First-principles data

SiGe3 (space group R3m); rev-vdW-DF2; cell volume per atom: 23.0 Å³/atom
TiTaS3Se (space group P3m1); rVV10; cell volume per atom: 20.5 Å³/atom
BiSbO4 (bismuth antimonate) (space group P1); DFT (PBEsol); cell volume per atom: 13.4 Å³/atom [observed: BiSbO4 (C2/c): volume 12.86 Å³/atom (293 K, diffraction)]
NbPd2Pt (space group I4/mmm); PET-MAD-S 1.6 (machine-learned potential); cell volume per atom: 15.5 Å³/atom
Li2O (lithia) (space group P4_2/mnm), under uniaxial strain of -1.5% in the [100] direction; PET-MAD-S 1.6 (machine-learned potential); cell volume per atom: 9.3 Å³/atom [observed: unstrained Li2O (Fm-3m): volume 8.23 Å³/atom (diffraction)]
TlPF6 (thallium(I) hexafluorophosphate) (space group R-3m), (0001) in-plane biaxial strain of +0.8%; DFT (PBEsol) (remark: doubtful: two programs disagree under PBEsol); cell volume per atom: 15.2 Å³/atom [observed: unstrained TlPF6 (Pa-3): volume 15.64 Å³/atom (diffraction)]
Mg2ZnSSe2 (space group Imm2); DFT (PBEsol); cell volume per atom: 23.6 Å³/atom
MgLaNi2P2 (space group P-3m1); PET-OMat-S (machine-learned potential); cell volume per atom: 16.1 Å³/atom